{"compound": "Sn3AgAu4", "space_group": "#25", "system": "ε_[001] = -1%, uniaxial", "method": "DFT (r2SCAN)", "electronic DOS in a window of about ±0.2 eV centered on the Fermi energy [states/eV per atom]": 0.365, "energy difference ΔE with respect to the unstrained lattice [meV atom⁻¹]": 0.120, "σ_uniaxial (tensile > 0) [GPa]": -0.202}
{"compound": "Ag2CsBr3", "space_group": "#71", "method": "MS1", "hole conductivity effective mass (directional harmonic mean) [m_e]": 0.892}
{"compound": "AuLaSO2", "space_group": "#4", "system": "-3.6% (001) biaxial strain", "method": "HSE12", "calculated band gap [eV]": 2.6}
{"compound": "Al4RuY5", "space_group": "#123", "method": "HSEsol", "calculated band gap [eV]": 0.0}
{"compound": "ordered Na0.5Li0.5BeSb", "space_group": "#164", "system": "ε_[11-20] = +1.2%, uniaxial", "method": "PET-OMAD-S (machine-learned potential)", "energy difference ΔE with respect to the unstrained lattice [meV atom⁻¹]": 0.760, "σ_uniaxial (tensile > 0) [GPa]": 1.021}
{"compound": "InLu3C2F4", "space_group": "#8", "method": "r2SCAN+D3(BJ)", "me* [m_e]": 0.51}
{"compound": "WTa2Ge6", "space_group": "#21", "method": "DFT (PBEsol)", "volume [Å³ per atom]": 16}
{"compound": "ZnSe", "space_group": "Fm-3m", "measured": "ZnSe (F-43m): volume = 22.55 Å³/atom (diffraction)", "method": "hybrid DFT (HSE06)", "volume [Å³ per atom]": 19}
{"compound": "GaMn5", "space_group": "#65", "method": "MACE-MPA-0 (machine-learned potential)", "remark": "doubtful: it relaxed to a cell whose proportions differ from the given one's by over 8%", "volume [Å³ per atom]": 12}
{"compound": "Cd2MgSTe2", "space_group": "#5", "method": "PET-OMat-S (machine-learned potential)", "remark": "doubtful", "lowest zone-centre optic mode frequency (negative when imaginary) [cm^-1]": 28.25}
{"compound": "MoBa3O6", "space_group": "#12", "system": "(010)-plane biaxial strain: +2%, cell clamped out of plane", "method": "DFT (PBEsol)", "remark": "without LO-TO splitting", "highest optical phonon frequency at Γ [cm^-1]": 723}
{"compound": "Ta2TiN", "space_group": "#129", "method": "PET-OMAD-S (machine-learned potential)", "bulk modulus K [GPa]": 198}
{"compound": "MgZr2Si", "space_group": "P4/mmm", "method": "PET-MAD-S 1.6 (machine-learned potential)", "lowest zone-centre optic mode frequency (negative when imaginary) [cm^-1]": 172.3}
{"compound": "ScGaAl2N4", "space_group": "Cmmm", "system": "+0.75% uniaxial strain along [100]", "method": "PET-OMAD-S (machine-learned potential)", "energy difference ΔE with respect to the unstrained lattice [meV atom⁻¹]": 0.660, "σ_uniaxial (tensile > 0) [GPa]": 2.899}
{"compound": "YLiOS", "space_group": "#129", "method": "DFT (PBEsol)", "me* [m_e]": 0.43}
{"compound": "Cu2CdVS2Se2", "space_group": "Fmm2", "method": "hybrid DFT (HSE06)", "largest on-site spin moment [μ_B]": 1.128}
{"compound": "rutile chromium dioxide", "method": "vdW-DF-C09", "remark": "not the ground state", "electronic DOS in a window of about ±0.2 eV centered on the Fermi energy [states/eV per atom]": 0.647, "largest on-site spin moment [μ_B]": 1.736}
{"compound": "TlRb2I3", "space_group": "#71", "system": "+1.5% (001) biaxial strain", "method": "DFT-LDA", "remark": "without LO-TO splitting", "highest optical phonon frequency at Γ [cm^-1]": 91}
{"compound": "TaAuCu", "space_group": "P-6m2", "method": "DFT (r2SCAN)", "calculated density [g cm⁻³]": 15.91, "average nearest-neighbor distance [angstrom]": 2.608, "length of lattice vector a [angstrom]": 4.433, "cell parameter along the c axis [angstrom]": 2.707, "average of the 11 shortest interatomic distances from the Au site [angstrom]": 2.769}
{"compound": "delafossite CuYO2", "space_group": "#166", "system": "+2% (11-20) biaxial strain", "method": "MACE-MPA-0 (machine-learned potential)", "energy difference ΔE with respect to the unstrained lattice [meV atom⁻¹]": 9.090, "⟨σ∥⟩ (tension positive) [GPa]": 4.554}
{"compound": "half-Heusler SnCoV", "method": "PET-OMAD-S (machine-learned potential)", "volume [Å³ per atom]": 16}
{"compound": "YLiSSe", "space_group": "#160", "method": "MS1", "hole conductivity effective mass (directional harmonic mean) [m_e]": 0.898}
{"compound": "VNbCuO6", "space_group": "#1", "method": "hybrid DFT (HSE06)", "volume [Å³ per atom]": 14}
{"compound": "zirconia (ZrO2)", "space_group": "#137", "system": "+4.5% [100]/[001] shear strain", "method": "r2SCAN+D3(BJ)", "energy difference ΔE with respect to the unstrained lattice [meV atom⁻¹]": 2.349, "shear stress component [GPa]": 1.436}